Computed values

rhombohedral Ta8Ge5 [No. 166], substitutional Al on the Ge site (12-fold site), 1 in 10 by DFT (PBEsol) → density of states within about 0.4 eV of the Fermi level 0.591 states/eV per atom
Ga2AlN2As [Imm2], (100) surface, 5.1 Å film by DFT (PBEsol) → surface energy 1.2 J/m2
monoclinic PdCo5V4 [No. 8] by r2SCAN meta-GGA (remark: doubtful) → net moment 0.2 μB/atom
rhombohedral ordered Hf0.5Zr0.5Cu3(11-20) slab [No. 148], 11.1 Å film by vdW-DF3-opt2 (remark: doubtful: it includes the strain energy of another functional's geometry) → surface energy 1.9 J/m2
tetragonal ordered Cd0.8Hg0.2Se [No. 119] by r2SCAN meta-GGA → mean electron mass 0.07 m_e
Cd5ZnS3Se3 [Cm], neutral Cd vacancy (site 4 of 5), 24-atom cell by vdW-DF2 (remark: doubtful: the moment doesn't fit the electron count, so bands are partly filled on this k-mesh) → net spin moment of the cell 1.266 μB, largest spin moment on one atom 0.155 μB
orthorhombic TiGeO4 [No. 65], substitutional Al on the Ge site, 1 in 4 by MACE-MPA-0 (machine-learned potential) → substitution energy -2.3 eV
RaCd2Sb2 [P-3m1], Au substituting for Cd, 1 in 12 by PET-MAD-S 1.6+D3(BJ) (machine-learned potential) → substitution energy 0.5 eV
monoclinic ordered Cd0.25Zn0.75Se [No. 8], substitutional Al on the Zn site (site 1 of 3), 1 in 12 by r²SCAN+D4 → computed widest gap near the Fermi level 1.517 eV, computed gap between filled and empty levels 0.000 eV; vs experimental value: Cd0.25Zn0.75Se (alloy, F-43m): band gap = 2.46 eV (film, 15 K, photoluminescence)
monoclinic Zn2Ge3O8(100) slab [No. 12], 4.8 Å film by HSE06 hybrid DFT → computed smallest direct gap 4.653 eV
orthorhombic Ga2ZnO4 [No. 74], neutral vacancy on the Ga sublattice (4-fold site), 28-atom cell by DD-RSH-CAM → net spin moment of the cell 3 μB
rhombohedral Sn2AuNi2Sb2(10-11) slab [No. 166], 3.7 Å film by PBEsol+DMFT → computed band gap 0.0 eV
Zn2Au2Ni, film, in (001) orientation,, about 11 Å thick (on the ordered crystal's own axes), with Mg for the outermost Zn by DFT (PBEsol) → mean distance to the nearest neighbour 2.573 Å, height between the outermost atoms 9.227 Å, distance from a replaced site to the nearest atom of the rest of the film 2.638 Å
rhombohedral VB3(11-20) slab [No. 166], 4.4 Å film by HSE06 hybrid DFT → work function 4.8 eV
monoclinic CdPb3SeTe3(010) slab [No. 8], 11.0 Å film by HSE06 hybrid DFT → ionization energy 4.9 eV
monoclinic AgScF4(010) slab [No. 14], 10.3 Å film by HISS → computed band gap 5.1 eV
monoclinic GaNi2P [No. 14] by MACE-MPA-0 (machine-learned potential) → shear modulus (Hill average) 53.11 GPa, Young's modulus (Hill average) 139.8 GPa, Poisson's ratio (Hill average) 0.316, longitudinal speed of sound in a polycrystal 5.279 km/s, transverse speed of sound in a polycrystal 2.737 km/s, elastic Debye temperature 390.2 K
D022 Pt3V [No. 139], substitutional Au on the Pt site (site 1 of 2), 1 in 24 by DFT-LDA (remark: doubtful: it includes the strain energy of another functional's geometry) → substitution energy 0.6 eV
WMo3S7Te [Pm], neutral S vacancy (site 7 of 7), 24-atom cell, from the pure elements by HSE06+D3(BJ) (remark: doubtful: it includes the strain energy of another functional's geometry) → defect formation energy 4.0 eV
rhombohedral Fe2BaB2O7 [No. 155], substitutional N on the O site (2-fold site), 1 in 28 by DFT (PBEsol) (remark: not the ground state) → computed gap between filled and empty levels 0.452 eV
monoclinic Zn3Hg3Se4Te2 [No. 8] by DFT (PBEsol) → volume 27 Å³/atom
half-Heusler PdZrGe [No. 216] by r2SCAN meta-GGA → energy of formation -0.9 eV/atom
orthorhombic Ge3O4(010) slab [No. 55], 16.7 Å film by DFT (PBEsol) → computed smallest direct gap 1.738 eV
trigonal Al3B5P5As3 [No. 156], substitutional S on the P site (site 1 of 5), 1 in 15 by r²SCAN+D4 (remark: doubtful: the cells may differ in a second way, such as a distortion that only some of them made, so their differences needn't come from the stated change) → substitution energy 1.2 eV
monoclinic Pd5S2(001) slab [No. 15], 5.3 Å film by DFT (PBEsol) → work function 5.3 eV
MoNiP [Pnma], (001) surface, 10.4 Å film by PET-OMat-S (machine-learned potential) → surface energy 2.0 J/m2
cubic NiRuY2(110) slab [No. 225], 7.1 Å film by HSE06 hybrid DFT (remark: doubtful: it includes the strain energy of another functional's geometry) → surface energy 1.5 J/m2
Ti3Pt2NiSi3 [Imm2] by r2SCAN meta-GGA → energy of formation -1.0 eV/atom
Cu4Cd2Si2Te7Se [P1] by DFT (PBEsol) → volume 27 Å³/atom
orthorhombic PdRb2O2 [No. 71] by HSE06 hybrid DFT → lattice constant a 3.174 Å, lattice constant b 6.231 Å, lattice constant c 9.099 Å
monoclinic RuNb4(100) slab [No. 12], 12.9 Å film by r2SCAN meta-GGA → density of states within about 0.2 eV of the Fermi level 0.899 states/eV per atom
Ag2CuSbSe4 [I-42m], Mg substituting for Ag, 1 in 8 by AM05 → density of states within about 0.4 eV of the Fermi level 0.347 states/eV per atom